Computed values

## CsHgCl3 in Pnma
r2SCAN+rVV10 results
V/N: 30.4 Å^3/atom
experimental value: CsHgCl3 (P21/c): volume = 31.11 Å³/atom (diffraction)